Calculated properties

Q: What does BLYP give for Cd4HgSSe4 in Imm2?
A: The directionally averaged hole effective mass (harmonic mean) is 0.129 m0.

Task: estimate the GGA-PBEsol result for Co₅Ag₃ in P3m1.
Answer: N(E) within ~0.4 eV of E_F 0.921 states/eV per atom, electron spin polarization in an energy window around E_F -63.54 % and highest spin magnetic moment among all atomic sites 1.742 μ_B

Q: What does r²SCAN give for the α-uranyl oxide (10-10) surface in P-3m1 (9.8 Å thick)?
A: The surface energy is 0.74 J/m2.

Task: estimate the r2SCAN+D3(BJ)-ATM result for ScAgGa in Immm.
Answer: N(E) within ~0.2 eV of E_F 0.623 states/eV per atom

Task: estimate the vdW-DF3-opt2 result for the Sc₃AgAl₃Ge₂ (10-10) surface in P-62m (5.8 Å thick) (remark: doubtful: it includes the strain energy of another functional's geometry).
Answer: surface energy 1.35 J/m2

Q: What does PET-MAD-S 1.6 (machine-learned potential) give for Cuᵢ[0] in ordered In₀.₃₇₅Al₀.₆₂₅P₀.₇₅Sb₀.₂₅ in Cm (48-atom host supercell, chemical potentials taken from the elemental phases) (remark: doubtful: a label or description may not fit the structure that was computed)?
A: The formation enthalpy is 1.77 eV.

Task: estimate the r²SCAN result for BaSrOsRhO6 in R3.
Answer: theoretical density 7.962 g cm⁻³, mean distance to the closest neighbouring atom 2.105 angstrom, cell length a 5.695 angstrom, length of lattice vector c 13.68 angstrom, average distance between Sr and its 9 nearest neighbours 2.720 angstrom and average distance between Ba and its 9 nearest neighbours 2.760 angstrom

Experiment gives ZnTa2O6 (Pbcn) a volume of 11.32 Å³/atom (diffraction).
Task: estimate the r²SCAN result for trirutile zinc tantalate.
Answer: mean atomic volume 11.5 Å³ per atom

Q: What does GGA-PBEsol give for NiCu₅Al₆ in Cmmm?
A: The formation energy per atom is -0.27 eV atom⁻¹.

Task: estimate the rVV10 result for AtBr₂Cl in Cmc2₁.
Answer: mean atomic volume 33.6 Å³ per atom

Task: estimate the r²SCAN result for Au₃Ag₄In₅ in Cm.
Answer: N(E) within ~0.4 eV of E_F 0.271 states/eV per atom

Task: estimate the r²SCAN result for Zr_{Sr} in cubic strontium titanium oxide (dopant: Zr, 25%) (remark: doubtful: the cells may differ in a second way, such as a distortion that only some of them made, so their differences needn't come from the stated change).
Answer: cell length a 3.886 angstrom, average of the 12 shortest interatomic distances from the doping site 2.550 angstrom and relative variation of the volume per atom -1.602 %